First-principles data

| Crystal | Symmetry | System | Theory | Result | experimental value |
|---|---|---|---|---|---|
| TlHg5Cl11 | C2/m, #12 | - | r²SCAN+rVV10 | magnetic moment 0.00 Bohr magnetons per atom | - |
| TaNS | Pmmn, #59 | - | r²SCAN+D4 | E_f -1.21 eV per atom | - |
| GaSbCl6 | P21/c, #14 | - | HSE | calculated energy gap 4.51 eV | - |
| Cs2TlBiF6 | R-3, #148 | - | r²SCAN+rVV10 | E_f -2.65 eV per atom | - |
| WOBr3 | C2 | - | r²SCANh | E_f -1.08 eV per atom | WOBr3 (phase not stated): formation enthalpy -527 kJ/mol (single crystal) |
| RbLiSe | P4/nmm, #129 | - | r²SCAN+rVV10 | pressure coefficient of the mean refractive index 10.29 10⁻³ per GPa; maximum stress-optic coefficient 15.8 per TPa; highest AO figure of merit for longitudinal acoustic waves 6.68 10⁻¹⁵ s³/kg; Brillouin figure (n⁷p²/ρv)_max 176 10⁻⁹ m² s/kg | - |
| NaLaRhH6 | Pmmm | - | r²SCAN+rVV10 | volume per atom 10.7 Å³/atom | - |
| Rb2LiH2(BH4) | P-4m2, #115 | - | r²SCAN | mass density 2.20 g/cc; formation energy ΔEcp relative to the most competing phases 68 meV atom⁻¹; cohesive energy 2.68 eV per atom | - |
| Mg2P | Fm-3m | wavelength: 532, thickness: 10 | PBEsol, from the optical spectrum | Drude plasma energy ħω_p 6.39 eV | - |
| Sc2NCl2 | P-3m1, #164 | - | r²SCAN+rVV10 | smallest eigenvalue of the plasma frequency tensor 0.54 eV; solar absorption efficiency of a flat surface 63 %; −ε1/ε2 at 633 nm 0.00; 633 nm reflectivity 17 % | - |
| Th3Si2 | P4/mbm, #127 | - | PBEsol, Reuss's bound at 300 K | Reuss lower bound on the bulk modulus at T = 300 K from GGA-PBEsol 95 GPa | - |
| SrMnAsF | P4/nmm, #129 | - | r²SCAN | largest atom-resolved magnetic moment 3.93 Bohr magnetons; Js 0.00 T; E(lowest non-FM order) − E(FM) -479 meV per magnetic atom | - |
| BaAg2GeS4 | I222, #23 | - | r²SCAN+rVV10 | volume per atom 23.3 Å³/atom | BaAg2GeS4 (I-42m): volume 23.36 Å³/atom (diffraction) |
| pseudowollastonite-type BaGeO3 | - | - | r²SCAN+rVV10 | magnetic moment 0.00 Bohr magnetons per atom | - |
| BaAl2Ge2O8 | R-3 | - | HSE | calculated energy gap 5.65 eV | - |
| RbMg2Ta3O10 | P4/mmm, #123 | - | r²SCAN | me* 0.58 m0 | - |